Computed values

According to MACE-MPA-0 (machine-learned potential), neutral Cd_Cu in half-Heusler CdCuSb (pure-element reservoirs, 24-atom supercell) has a defect formation energy of 0.53 eV.
At the DFT-LDA level, the (10-11) surface of NiAl (P6/mmm) (7.6 Å film) shows a mean distance to the nearest neighbour of 2.347 Å, a distance between the film's outermost nuclei of 7.505 Å and a shortest distance between two atoms of 2.313 Å.
According to PBE+D3(BJ), a sheet of BiSbSeTe2 (C2/m) (2 layers) has a cleavage energy of 0.45 J/m2.
According to rev-vdW-DF2, a sheet of SnSb2S2Te2 (R3m, #160) (1-layer slab) has an energy of formation of -0.22 eV/atom.
According to GGA-PBEsol, NaCaHSiO4 (P21, #4) has a volume of 11.6 Å³/atom. Experiment gives it a volume of 11.62 Å³/atom (diffraction).
According to PET-OMat-S (machine-learned potential), SeS (P4/mmm, #123) has a volume of 20.1 Å³/atom.
According to r²SCAN, the (010) surface of MgAl5 (C2/m) (5.8 Å film) has a work function of 4.11 eV.
At the GGA-PBEsol level, the (10-10) surface of MgCaO2 (R-3m) (5.5 Å film) shows a mean distance to the nearest neighbour of 2.024 Å, a distance between the film's outermost nuclei of 5.170 Å and a shortest distance between two atoms of 1.886 Å.